Calculated properties

Crystal & Space group & System & measured & Functional & Remark & Result \\
\hline
ScCo$_{4}$Si & P$\bar{6}$m2, hexagonal & (0001) in-plane biaxial strain of +2.4%, no out-of-plane cell relaxation & - & PBEsol & - & magnetic moment per atom 0.70 Bohr magnetons per atom \\
KLaSn$_{2}$O$_{6}$ & P4/mmm, tetragonal & uniaxial strain ε = +2% along [001] & - & PBE+D3(BJ) & doubtful & hole eff. mass (directional harmonic avg.) 1.786 m_e \\
MgO & Fm-3m & +1% uniaxial strain along [111] & unstrained MgO (Fm-3m): band gap 7.8 eV (direct) & PBEsol & - & calculated min. direct gap 4.551 eV \\
MoSSe & - & ultrathin sheet, +1.5% equibiaxial in-plane strain & - & r2SCAN & - & VBM depth below vacuum 5.75 eV \\
Ga2TeSe & R3m & -1.2% biaxial strain in the (0001) plane & GaTe0.5Se0.5 (alloy, monoclinic, C2/m): band gap 1.8 eV (nanostructure, photoluminescence) & HSE06@PBE & - & calculated E$_{g}$ 1.25 eV \\
TiNi$_{15}$Al$_{4}$ & P4/mmm, tetragonal & -0.75% isotropic strain within the (110) plane & - & EAM (force field) & - & elastic strain energy 0.936 meV per atom; average of the two in-plane principal stresses (tension taken as positive) -1.675 GPa \\
rock-salt SnP & Fm$\bar{3}$m, cubic & uniaxial strain ε = +3% along [001] & - & PBE+D3(BJ) & - & density of states within about 0.2 eV of the Fermi energy 0.331 states/eV per atom; ⟨v$_{F}$⟩ 13.34 10⁵ m/s; elastic strain energy 9.187 meV per atom; σ (uniaxial, tension positive) 4.387 GPa \\
B20 CoSi & - & - & - & PBEsol & - & lowest zone-center optical phonon frequency (negative if imaginary) 202.9 cm^-1 \\